Formula & Symmetry & Case & experiment & Method & Result \\
\hline
zinc-blende boron monophosphide & - & - & BP (F-43m): smallest direct gap = 4.25 eV (film, photo- and electroreflectance) & DFT-HSE06 & computed direct gap Eg^dir 4.36 eV \\
YCd4O(BO3)3 & Cm & - & - & r²SCAN+D4 & formation energy -2.28 eV atom⁻¹ \\
fluorite-type mercury difluoride & - & - & formation enthalpy = -405 kJ/mol (298 K) & OFR2 & formation energy -1.41 eV atom⁻¹ \\
zinc-blende ZnTe & - & geometry optimized at the r²SCAN+rVV10 level & band gap = 2.25 eV (sphalerite, at Γ) & PBEsol-1/2 & computed band gap 2.38 eV \\
hexagonal scandium germanide (Sc₅Ge₃) & No. 193 & - & a = 7.94, c = 5.88 Å (hexagonal) & DFT-r2SCAN & a-axis lattice constant 7.941 Å; c-axis length 5.907 Å \\
mixed-valence perovskite CsAuCl₃ & - & - & - & DFT (LDA) & formation energy -1.25 eV atom⁻¹ \\
altaite (lead monotelluride) & - & - & zone-centre LO phonon = 110 cm⁻¹ & HSEsol & ω_max(Γ) with LO-TO splitting 119 cm^-1; LO phonon frequency at Γ 119 cm^-1 \\
fcc iridium & - & - & volume = 14.15 Å³/atom (diffraction) & rVV10 & average volume per atom 15.0 Å³/atom \\